Compound; Symmetry; Method; Remark; Result; measured
LiFeMoO₄Cl; P2₁/m, monoclinic; r2SCAN+U; -; heat of formation -1.91 eV per atom; -
(C2H6O)2(Br2); C2; r2SCAN+D4; -; mass density 1.80 g/cm³; -
CsAlS2; Fddd; PBE; -; heat of formation -1.35 eV per atom; -
CaLaNiO₄; I4mm, tetragonal; r²SCAN; the magnetic order is undecided; net magnetic moment μ 0.00 μ_B/atom; -
Li₄CuAlGe₂; I4̄2d, tetragonal; PBE; -; heat of formation -0.32 eV per atom; -
Th₂VS₅; C2/c, monoclinic; r²SCAN; -; "computed band gap volume deformation potential 2.75 eV; band gap pressure coefficient -30.6 meV per GPa; computed volume deformation potential of the minimum direct band gap 2.75 eV; relative change in magnetic moments Δm/m at ΔV/V = +1% 0.25 %"; -
neodymium pyrogermanate (Nd₂Ge₂O₇); C2/m, monoclinic; r²SCAN; -; mean atomic volume 15.3 Å3/atom; -
cubic cobalt(II) oxide; Fm3̄m, cubic; PBE+U; -; mean atomic volume 10.0 Å3/atom; volume = 9.65 Å³/atom (diffraction)
nickel carbodiimide (NiCN₂); Pnnm, orthorhombic; r2SCAN+rVV10; -; mean atomic volume 9.4 Å3/atom; NiCN2 (P63/mmc): volume = 9.98 Å³/atom (293 K, diffraction)
TaNbC; P3m1, trigonal; rev-vdW-DF2; -; "mass density 11.38 g/cm³; decomposition energy ΔEd (compound minus competing phases) 5 meV/atom; density of states at the Fermi level 0.24 per eV per atom"; -
Ca2MnCrO6; P21/c; r2SCAN+U; the magnetic order is undecided; "maximum magnetic moment on an individual atom 2.48 μB; μ_0M_s 0.11 T; energy of the lowest non-ferromagnetic order relative to the ferromagnetic state -29 meV per magnetic atom"; -
CeTcSi₂; P1̄, triclinic; PBE; -; heat of formation -0.67 eV per atom; -
Lu₂Pt₂Sn; P4₂/mnm, tetragonal; PBE; -; net magnetic moment μ 0.00 μ_B/atom; -
Mn₅Fe₂Se₈; P4̄2m, tetragonal; r²SCAN; -; "mass density 4.54 g/cm³; E_coh 3.77 eV per atom"; -
CsCu₂F₇; I4/mmm, tetragonal; r²SCAN; -; "mass density 4.60 g/cm³; decomposition energy ΔEd (compound minus competing phases) 10 meV/atom; E_coh 3.44 eV per atom"; -
rock-salt lanthanum antimonide; Fm3̄m, cubic; r²SCAN; -; "mass density 6.12 g/cm³; E_coh 4.77 eV per atom; density of states at the Fermi level 0.059 per eV per atom"; cohesive energy = 913 kJ/mol (heats of formation)